Computed values

formula; symmetry; system; method; result; experimental value
Zr5Te4 (zirconium telluride); I4/m, no. 87; Ta-for-Zr substitution (Ta(Zr)) (12-fold site), 10% Ta doping; r2SCAN meta-GGA; "lattice constant a 10.77 Å; lattice constant c 3.884 Å; mean distance from the doped site to its 12 nearest neighbours 3.098 Å; change in volume per atom -1.508 %"; -
Ta; Im-3m; -; r2SCAN meta-GGA; "lattice constant a 3.307 Å; density 16.61 g/cm³; mean distance to the nearest neighbour 2.864 Å; mean distance from Ta to its 8 nearest neighbours 2.864 Å"; a = 3.306 Å (cubic, powder), density = 16.6 g/cm³ (bulk)
Ba-Pt-Ni compound Ba6PtNi; P-31c, no. 163; Pd-for-Pt substitution (Pd(Pt)), site fraction 1/4; r2SCAN meta-GGA; "lattice constant a 7.807 Å; lattice constant c 14.91 Å; mean distance from the doped site to its 6 nearest neighbours 3.195 Å; change in volume per atom 0.242 %"; -
Mg-Zr-Zn compound Mg2Zr2Zn; I4/mmm, no. 139; -; r2SCAN meta-GGA; "lattice constant a 3.152 Å; lattice constant c 20.73 Å; density 4.781 g/cm³; mean distance to the nearest neighbour 2.985 Å; mean distance from Zn to its 12 nearest neighbours 2.980 Å"; -
A15 Ta3Au; -; -; r2SCAN meta-GGA; lattice constant a 5.211 Å; a = 5.222 Å (Cr3Si type)
Au-Cu compound Au7Cu2; P-31m, no. 162; Pd-for-Au substitution (Pd(Au)) (next to 6 Au and 6 Cu), site fraction 1/21; r2SCAN meta-GGA; "lattice constant a 4.960 Å; lattice constant c 6.876 Å; mean distance from the doped site to its 12 nearest neighbours 2.788 Å; change in volume per atom -0.659 %"; -
WMo3S7Te; Pm, no. 6; Nb-for-Mo substitution (Nb(Mo)) (site 2 of 3), site fraction 1/12; r2SCAN+D3(BJ); "lattice constant a 5.572 Å; lattice constant b 3.229 Å; lattice constant c 12.62 Å; mean distance from the doped site to its 6 nearest neighbours 2.495 Å; change in volume per atom 0.113 %"; -
Hf2Zr2Ti3N7 (hafnium zirconium titanium nitride); R3m, no. 160; Pb-for-Ti substitution (Pb(Ti)) (site 3 of 3), 11.1% Pb doping; r2SCAN meta-GGA; "lattice constant a 3.183 Å; lattice constant c 54.17 Å; mean distance from the doped site to its 6 nearest neighbours 2.511 Å; change in volume per atom 4.569 %"; -
Magnéli phase Ti6O11; P-1, no. 2; S-for-O substitution (S(O)) (site 3 of 11), site fraction 1/22; r2SCAN meta-GGA; "lattice constant a 5.639 Å; lattice constant b 7.317 Å; lattice constant c 9.715 Å; mean distance from the doped site to its 3 nearest neighbours 2.273 Å; change in volume per atom 3.674 %"; -
AsTe2; P-3m1; -; DFT (PBEsol); "lattice constant a 4.132 Å; lattice constant c 5.480 Å; density 6.765 g/cm³; mean distance to the nearest neighbour 2.907 Å; shortest distance between two atoms 2.907 Å"; -
layered perovskite Rb2NiF4; -; Cu-for-Ni substitution (Cu(Ni)), site fraction 1/4; r2SCAN meta-GGA; "lattice constant a 4.111 Å; lattice constant c 13.58 Å; mean distance from the doped site to its 6 nearest neighbours 2.040 Å; change in volume per atom 0.895 %"; -
TiIrGe; Pnma; -; r2SCAN meta-GGA; "lattice constant a 6.294 Å; lattice constant b 3.943 Å; lattice constant c 7.363 Å; density 11.37 g/cm³; mean distance to the nearest neighbour 2.525 Å; shortest distance between two atoms 2.435 Å"; a = 6.267, b = 3.944, c = 7.362 Å (polycrystal, 295 K, powder XRD, on the paper's own axes)
Al3P2Sb; P-4m2; -; r2SCAN meta-GGA; "lattice constant a 4.041 Å; lattice constant c 17.07 Å"; -
SrHOI; P6_3mc, no. 186; S-for-I substitution (S(I)), site fraction 1/8; r2SCAN meta-GGA; "lattice constant a 4.249 Å; lattice constant c 11.43 Å; mean distance from the doped site to its 13 nearest neighbours 3.461 Å; change in volume per atom -2.059 %"; -
Cu-In-Sn compound Cu2InSn; Pmmn, no. 59; -; r2SCAN meta-GGA; "lattice constant a 4.116 Å; lattice constant b 5.031 Å; lattice constant c 7.134 Å; density 8.106 g/cm³; mean distance to the nearest neighbour 2.592 Å; shortest distance between two atoms 2.498 Å"; -
NaLiBe2As2; P-3m1; -; HSE06 hybrid DFT; "lattice constant a 3.783 Å; lattice constant c 8.224 Å; density 3.222 g/cm³; mean distance to the nearest neighbour 2.450 Å; shortest distance between two atoms 2.186 Å"; -
Ga6AlN3P4; R3m; -; r2SCAN meta-GGA; "lattice constant a 3.580 Å; lattice constant c 61.53 Å"; -
Ti3Cr2C2N3; R-3m; -; r2SCAN meta-GGA; "lattice constant a 3.015 Å; lattice constant c 36.03 Å"; -
4H-ZnS; P63mc; Pt substituting for Zn (site 1 of 2), 1 in 16; r2SCAN meta-GGA; "lattice constant a 3.820 Å; lattice constant c 12.44 Å; mean distance from the doped site to its 4 nearest neighbours 2.373 Å; change in volume per atom 0.334 %"; -
Rh-Hg compound RhHg2; P4/mmm, no. 123; -; r2SCAN meta-GGA; "lattice constant a 4.583 Å; lattice constant c 3.034 Å"; a = 4.551, c = 2.998 Å (diffraction)
Co-Au-Sn compound CoAuSn2; P-3m1, no. 164; Ru-for-Co substitution (Ru(Co)), site fraction 1/9; r2SCAN meta-GGA; "lattice constant a 4.095 Å; lattice constant c 5.355 Å; mean distance from the doped site to its 8 nearest neighbours 2.683 Å; change in volume per atom 0.908 %"; -
In7P5As2; I-4m2, no. 119; Zn-for-In substitution (Zn(In)) (site 2 of 4), site fraction 1/14; r2SCAN meta-GGA; "lattice constant a 4.174 Å; lattice constant c 41.87 Å; mean distance from the doped site to its 4 nearest neighbours 2.444 Å; change in volume per atom -1.754 %"; -
Y2ScGaN4 (yttrium scandium gallium nitride); C2/m, no. 12; -; r2SCAN meta-GGA; "lattice constant a 10.75 Å; lattice constant b 3.268 Å; lattice constant c 5.794 Å; density 5.749 g/cm³; mean distance to the nearest neighbour 2.259 Å; β of the conventional cell 98.48 °"; -
Cd3SeTe2; P-4m2, no. 115; Bi-for-Te substitution (Bi(Te)) (site 2 of 3), site fraction 1/8; r2SCAN meta-GGA; "lattice constant a 4.500 Å; lattice constant c 19.65 Å; mean distance from the doped site to its 4 nearest neighbours 2.861 Å; change in volume per atom 0.474 %"; -